tetragonal BeBa$_3$N$_2$S (space group P4/mmm, tetragonal)
functional: HSE06 hybrid DFT
theoretical minimum direct band gap: 0.985 eV

rhombohedral CrF$_6$ (space group R$\bar{3}$, rhombohedral), at 4 gigapascals
functional: HSE06 hybrid DFT
theoretical minimum direct band gap: 3.278 eV

ferroelectric NbLiO$_3$, +1.2% uniaxial deformation along [0001]
functional: GW (G0W0@HSE06)
theoretical minimum direct band gap: 5.634 eV
lab value: unstrained NbLiO3 (R3c): smallest direct gap 3.8 eV (single crystal, optical absorption)

tetragonal AuKC$_2$ (space group P4$_2$/mmc, tetragonal), ε$_{biax}$ = -1.2% in the (001) plane
functional: HISS
theoretical minimum direct band gap: 3.097 eV

monoclinic ordered RbIBr$_{0.5}$Cl$_{0.5}$ (space group Cm, monoclinic), [001]–[010] shear strain: +2.25%
functional: B1WC
theoretical minimum direct band gap: 3.052 eV

rhombohedral BiTlLi$_2$Br$_6$ (space group R$\bar{3}$, rhombohedral)
functional: DD-r2SCANH
theoretical minimum direct band gap: 4.737 eV

monoclinic BaAgAuF6 (space group C2)
functional: HSE06 hybrid DFT
theoretical minimum direct band gap: 2.731 eV

orthorhombic ordered RbAl$_{0.25}$Ga$_{0.75}$Si$_{0.5}$Ge$_{0.5}$ (space group Imm2, orthorhombic)
functional: optB88-vdW
remark: doubtful: the gap is so narrow that the bands may be crossed or inverted
theoretical minimum direct band gap: 0.064 eV

fergusonite LuNbO4 (space group C2/c), +2.4% uniaxial strain along [100]
functional: HSE06 hybrid DFT
theoretical minimum direct band gap: 5.374 eV

Mg4ZnS5 (space group I-4m2)
functional: HSE06 hybrid DFT
theoretical minimum direct band gap: 4.175 eV
m$_h$* (harmonic average over directions): 0.747 m_0

SrCa4CdSe6 (space group C2/m), -2.4% biaxial strain in the (010) plane
functional: HSE06 hybrid DFT
theoretical minimum direct band gap: 2.928 eV

orthorhombic ordered Ga$_{0.4}$Al$_{0.6}$N (space group Imm2, orthorhombic)
functional: DD-r2SCANH
theoretical minimum direct band gap: 4.885 eV
lab value: Ga0.4Al0.6N (alloy, P63mc): band gap 5.0 eV (film, 10 K, band-edge photoluminescence peak)